Compound & Symmetry & Theory & Result & experimental value \\
\hline
RuSbP & Pmn2$_{1}$ & DFT-r2SCAN & lattice parameter a 3.065 Å; b lattice parameter 5.562 Å; lattice parameter c 6.306 Å & - \\
Pb$_{2}$SeO$_{4}$F$_{2}$ & C2/c & DFT-HSE06 & lattice parameter a 14.29 Å; b lattice parameter 4.680 Å; lattice parameter c 8.848 Å; density 7.018 g/cm3; mean nearest-neighbour distance 1.971 Å; ∠(a, c) of the conventional cell 107.8 degrees & a = 14.078, b = 4.627, c = 8.863 Å (powder diffraction refinement, on the paper's own axes) \\